{"formula": "Mn4VFeSi2N2", "sg": "I422", "xc": "GGA-PBEsol", "remark": "doubtful", "E_f [eV/atom]": -0.50}
{"formula": "Mo4La2O15", "sg": "#14", "case": "+1% biaxial strain in the (001) plane, other dimensions held", "xc": "r2SCAN0+SOC", "calculated min. direct gap [eV]": 5.746}
{"formula": "MgSiO3 post-perovskite", "sg": "Cmcm", "case": "+2.4% uniaxial strain along [100]", "xc": "CHGNet 0.3.0 (machine-learned potential)", "cell volume per atom [Å3/atom]": 8.5, "observed": "unstrained MgSiO3 (Pbca): volume 10.41 Å³/atom (diffraction)"}
{"formula": "BiCuAg", "sg": "#139", "xc": "GGA-PBEsol", "E_f [eV/atom]": 0.10}